Simulation summary

compound	space group	functional	formation energy per atom [eV/atom]	lab value
MgSb₂Se₄	No. 12	r2SCAN+rVV10	-0.62	-
Ba₆Zn₇F₂₆	No. 12	r²SCAN	-3.35	-
Ca₃Rh₂Ge₃O₁₂ garnet	-	r²SCAN	-2.15	-
CeYbS3	Cmcm	r²SCAN	-2.28	-
AgPtAsS₂	No. 36	r²SCAN	-0.37	-
tetragonal SmVO₄	No. 141	r²SCAN	-3.28	-
CaLaCrTiO6	Pc	r2SCAN+U	-3.33	-
příbramite (CuSbSe₂)	-	r2SCAN+rVV10	-0.25	formation enthalpy = -98.4 kJ/mol (at 298 K, by electromotive force measurements)
HgAs₂O₆	No. 162	r²SCAN	-1.14	-
CsCeCuS₃	No. 63	r2SCAN+rVV10	-1.63	-
CsLiPuSe3	Cmcm	r2SCAN+rVV10	-1.61	-
Y3IrO6	R-3	r²SCAN	-3.05	-
PtSe₄	No. 14	r2SCAN+rVV10	-0.20	-
YAgSe₂	No. 19	r²SCAN	-1.43	-
CsNdS₂	No. 166	r2SCAN+rVV10	-2.13	-
Ba₂CaReO₆	No. 2	r²SCAN	-2.78	-
monoclinic FePO₄	-	r2SCAN+U	-2.19	FePO4 (phase not stated): formation enthalpy = -299.6 kcal/mol (298 K)
Ca₂Ir₃O₈	No. 166	r²SCAN	-1.62	-
MgGa2Se2S2	R-3m	r2SCAN+rVV10	-1.04	-
AlCrO₃	No. 148	r2SCAN+U	-2.87	-
ZnHfF₆	No. 225	r²SCAN	-3.50	-
Cu₂Ga₂Te₃S	No. 5	r2SCAN+rVV10	-0.39	-
MgPdPt2O6	Cmmm	r²SCAN	-1.15	-
ZnMnSi₂O₆	No. 15	r2SCAN+U	-2.63	-
NaTbO₂	No. 141	r²SCAN	-3.05	-
Li₄NpO₅	No. 87	r²SCAN	-2.63	-
cubic MgZrF₆	-	r²SCAN	-3.97	-
TeSe₂O₆	No. 14	r²SCAN	-0.76	-
Rb₂P₂S₆	No. 71	r2SCAN+rVV10	-0.82	-
Fe₃O₂(PO₄)₂	No. 14	r2SCAN+U	-1.98	-
Sr₃UO₆	No. 14	r²SCAN	-3.35	Sr3UO6 (P21): formation enthalpy = -3263.5 kJ/mol, or -3.3824 eV/atom (single crystal, 298.15 K, solution calorimetry)
Ti₅Se₄	No. 87	r²SCAN	-1.18	-